DFT (PBE) run on TiTa2NbC4 (P2/m), +1.6% uniaxial strain along [010], other dimensions held finished: density of states within about 0.2 eV of the Fermi level = 0.336 states/eV per atom, energy relative to the unstrained cell = 4.966 meV/atom, uniaxial stress, positive in tension = 8.819 GPa
DFT-LDA run on ordered Hf₀.₅Zr₀.₅Ge (Cmmm, No. 65), P = 5 GPa finished: density of states within about 0.2 eV of the Fermi level = 0.407 states/eV per atom, mean Fermi velocity = 4.497 10⁵ m/s
DFT (PBE) run on AuBe (R3̄m, No. 166) finished: density of states within about 0.2 eV of the Fermi level = 0.323 states/eV per atom
DFT (PBE) run on α-LaC₂, ε_[001] = +1.6%, uniaxial finished: density of states within about 0.2 eV of the Fermi level = 0.361 states/eV per atom, mean Fermi velocity = 6.945 10⁵ m/s, energy relative to the unstrained cell = 4.287 meV/atom, uniaxial stress, positive in tension = 4.800 GPa
r2SCAN meta-GGA run on HfMoN₂ (P3̄m1, No. 164), +0.8% biaxial strain parallel to (112̄0) finished: density of states within about 0.2 eV of the Fermi level = 0.278 states/eV per atom, mean Fermi velocity = 3.888 10⁵ m/s, energy relative to the unstrained cell = 2.790 meV/atom, mean in-plane stress, positive in tension = 5.240 GPa
optB88-vdW run on GeCSi6 (Cm), -1.2% biaxial strain in the (100) plane finished: density of states within about 0.2 eV of the Fermi level = 0.090 states/eV per atom, energy relative to the unstrained cell = 3.406 meV/atom, mean in-plane stress, positive in tension = -2.413 GPa
AM05 run on Ni₇Au (Fm3̄m, No. 225) finished: density of states within about 0.2 eV of the Fermi level = 1.727 states/eV per atom, spin polarisation near the Fermi level = -80.74 %, largest spin moment on one atom = 0.669 μB
DFT (PBE) run on HfMo₃N₄ (C2/m, No. 12), +3.6% [100] uniaxial strain, lateral dimensions fixed finished: density of states within about 0.2 eV of the Fermi level = 0.421 states/eV per atom, energy relative to the unstrained cell = 27.01 meV/atom, uniaxial stress, positive in tension = 21.88 GPa
AM05 run on PtAgCuIn (Pmmm, No. 47) finished: density of states within about 0.2 eV of the Fermi level = 0.374 states/eV per atom, mean Fermi velocity = 7.841 10⁵ m/s
DFT-LDA run on beta-NiMn, +2% biaxial strain parallel to (001) finished: density of states within about 0.2 eV of the Fermi level = 0.665 states/eV per atom, mean Fermi velocity = 3.946 10⁵ m/s, spin polarisation near the Fermi level = -55.89 %, largest spin moment on one atom = 3.590 μB, mean in-plane stress, positive in tension = 2.466 GPa
rev-vdW-DF2 run on GeBi₂S₄ (R3̄m, No. 166) finished: density of states within about 0.2 eV of the Fermi level = 0.450 states/eV per atom
DFT-LDA run on L10 NiFe (P4/mmm) finished: density of states within about 0.2 eV of the Fermi level = 0.686 states/eV per atom, mean Fermi velocity = 4.304 10⁵ m/s, spin polarisation near the Fermi level = -37.09 %, largest spin moment on one atom = 2.538 μB; vs experiment: NiFe (alloy, Fm-3m): ordered moment = 2.6 μB (for Fe, neutron diffuse scattering)